Computed values

tetragonal MnCo$_{2}$Ga$_{3}$ (space group P4/mmm, No. 123), -2.4% biaxial strain in the (110) plane
functional: HSE06
magnetization M: 0.98 Bohr magnetons per atom

CuNi2Al3 (space group P4/mmm)
functional: MS-PBEl
mean atomic volume: 12.2 Å3/atom

orthorhombic LaCuPdAu (space group Pmmm, No. 47)
functional: r²SCAN
density ρ: 10.53 g/cm3
⟨d$_{NN}$⟩: 2.906 Å
unit-cell parameter a: 3.923 Å
b: 4.289 Å
c-axis lattice parameter: 4.741 Å
mean Cu-site bond distance (CN = 12): 3.060 Å

monoclinic ordered YScSe$_{0.5}$S$_{1.5}$ (space group Pm, No. 6)
functional: HSE06
calculated VBM–CBM gap: 0.00 eV

rhombohedral PbAs$_{2}$S$_{4}$ (space group R$\bar{3}$m, No. 166)
functional: r2SCAN+rVV10+SOC
mean atomic volume: 21.7 Å3/atom
measured: PbAs2S4 (Pnma): volume = 23.16 Å³/atom (diffraction)

trigonal Te (space group P3$_{1}$21, No. 152), at 0.5 GPa
functional: r²SCAN
calculated VBM–CBM gap: 0.37 eV
measured: Te (P3121) at ambient pressure: band gap = 0.33 eV (298 K)

wurtzite BeTe (space group P6$_{3}$mc, No. 186), at 1 GPa
functional: LDA
calculated min. direct gap: 2.767 eV
measured: BeTe (F-43m) at ambient pressure: smallest direct gap = 4.2 eV

hexagonal AgNi$_{2}$In (space group P6$_{3}$/mmc, No. 194)
functional: GGA-PBEsol
mean atomic volume: 14.8 Å3/atom

tetragonal La$_{4}$Ag$_{3}$Zn (space group P4/mmm, No. 123), at 2 GPa
functional: rev-vdW-DF2
DOS within ~0.2 eV of E$_{F}$: 1.028 states/eV per atom

monoclinic YLuH$_{4}$S$_{4}$Cl$_{2}$ (space group Pm, No. 6)
functional: GGA-PBEsol
direction-averaged optical dielectric constant: 4.569
direction-averaged n(0): 2.138

monoclinic SrZn$_{2}$Cl$_{4}$F$_{2}$ (space group C2/m, No. 12)
functional: r²SCAN
average F nearest-neighbor distance: 2.067 Å
average Cl nearest-neighbor distance: 2.433 Å

Zr3ZnAl2 (space group P4/mmm)
functional: optPBE-vdW
DOS within ~0.2 eV of E$_{F}$: 0.873 states/eV per atom

tetragonal CuHg$_{2}$BS$_{4}$ (space group I$\bar{4}$, No. 82), -0.75% uniaxial strain along [100]
functional: r²SCAN
c-axis lattice parameter: 10.22 Å
density ρ: 6.529 g/cm3
⟨d$_{NN}$⟩: 2.145 Å
shortest S nearest-neighbour distance: 1.942 Å
d$_{max}$ from S to its first coordination shell: 1.943 Å
mean strain normal to the load axis: 0.304 %

trigonal GaBAs$_{2}$ (space group P3m1, No. 156), +2.4% biaxial strain in the (0001) plane, other dimensions held
functional: HSE03
calculated min. direct gap: 0.487 eV

trigonal AlBP$_{2}$ (space group P3m1, No. 156), +1% uniaxial strain along [1-100]
functional: GGA-PBEsol
E$_{strained}$ − E$_{unstrained}$: 0.869 meV/atom
axial stress under uniaxial loading (tensile positive): 1.799 GPa

tetragonal YVO$_{4}$ (space group I4$_{1}$/amd, No. 141), +1% uniaxial strain along [001]
functional: r²SCAN
lowest zone-centre optic mode frequency (negative when imaginary): 95.14 cm-1
directionally averaged lattice thermal conductivity κ$_{L}$ at 300 K: 8.042 W m-1 K-1
phonon thermal conductivity perpendicular to the c-axis at 300 K: 7.119 W m-1 K-1
lattice thermal conductivity κ$_{L}$ along c at 300 K: 9.889 W m-1 K-1
average lattice thermal conductivity of the isotopically pure crystal at 300 K: 8.052 W m-1 K-1
measured: YVO4 (I41/amd): thermal conductivity = 9.5 W/(m K) (single crystal, along c, undoped, approximate literature average); unstrained YVO4 (I41/amd): thermal conductivity = 8.9 W/(m K) (in the basal plane, 295 K, quasi-one-dimensional flash method)

tetragonal Hf$_{4}$Ru (space group I4/m, No. 87)
functional: r2SCAN+SOC
remark: doubtful: it includes the strain energy of another functional's geometry
formation enthalpy: -0.30 eV/atom

rhombohedral Sr$_{2}$Sc (space group R$\bar{3}$m, No. 166)
functional: PET-MAD-S 1.6 (machine-learned potential)
remark: without LO-TO splitting
highest-frequency Γ mode without LO–TO splitting: 152 cm-1

tetragonal In$_{2}$N (space group I4$_{1}$/amd, No. 141)
functional: GGA-PBEsol
calculated VBM–CBM gap: 0.00 eV

RbScO2 (space group P4/nmm)
functional: r2SCAN-L
direction-averaged hole mass m$_{h}$ (harmonic mean): 1.993 m_0

Sc2BiSe (space group R-3m)
functional: r²SCAN
remark: without LO-TO splitting
highest-frequency Γ mode without LO–TO splitting: 224 cm-1

orthorhombic AlBN$_{2}$ (space group Pmn2$_{1}$, No. 31), at 16 GPa
functional: LAK
mean atomic volume: 7.7 Å3/atom

L12 ScAl$_{3}$
functional: TM
mean atomic volume: 16.9 Å3/atom

tetragonal Nb$_{2}$As (space group I4/mmm, No. 139)
functional: MS2
DOS within ~0.2 eV of E$_{F}$: 0.674 states/eV per atom

AlScGe2O7 (space group C2)
functional: GGA-PBEsol
remark: doubtful
direction-averaged hole mass m$_{h}$ (harmonic mean): 3.598 m_0

TaNbAu2 (space group P4/mmm)
functional: PET-OMat-S (machine-learned potential)
lowest zone-centre optic mode frequency (negative when imaginary): 74.65 cm-1

Mg5S2Te3 (space group I-4m2), +1.8% shear strain between [110] and [001]
functional: GGA-PBEsol
E$_{strained}$ − E$_{unstrained}$: 0.513 meV/atom
stress in shear: 0.322 GPa

trigonal Mg$_{2}$Au$_{3}$Sb (space group P$\bar{3}$m1, No. 164)
functional: optPBE-vdW
mean atomic volume: 20.2 Å3/atom

cubic MgO$_{2}$, +3% uniaxial strain along [001]
functional: DD-r2SCANH
calculated VBM–CBM gap: 8.83 eV
measured: MgO2 (Pa-3): optical gap = 4.41 eV (nanostructure, UV-Vis absorption)

ZnAl2O4 (space group Cmcm)
functional: MACE-MPA-0 (machine-learned potential)
remark: without LO-TO splitting
highest-frequency Γ mode without LO–TO splitting: 701 cm-1
measured: ZnAl2O4 (Fd-3m): highest zone-centre phonon = 758 cm⁻¹ (single crystal, Raman)

SrAg5 (space group P6/mmm), -3% biaxial strain in the (11-20) plane
functional: LDA
DOS within ~0.2 eV of E$_{F}$: 0.401 states/eV per atom

cubic Nb$_{3}$As (space group Pm$\bar{3}$n, No. 223)
functional: GGA-PBEsol
formation enthalpy: -0.42 eV/atom